Simulation summary

crystal; symmetry; case; functional; V/N [Å3/atom]; observed
Sr3MgGeP4; C2, no. 5; -; r2SCAN meta-GGA; 25.8; -
nickel iron oxide Ni3Fe2O6; C2/m, no. 12; -; r²SCAN+U; 9.9; -
silver antimonate; C2/m, no. 12; -; r²SCANh; 14.0; AgSbO3 (Fd-3m): volume 13.44 Å³/atom (298 K, diffraction)
Th3Mo2Os5 intermetallic; P-6m2, no. 187; -; r2SCAN meta-GGA; 19.2; -
indium niobium nitride InNb2N3; P-6m2, no. 187; no spin; r2SCAN meta-GGA; 12.8; -
K7Ti7SbTe13; R3; -; r2SCAN meta-GGA; 30.3; -
niobium monofluoride; P1, no. 1; -; r2SCAN meta-GGA; 18.8; -
vanadium oxide V5O8; Cc, no. 9; -; r²SCAN+U; 10.6; -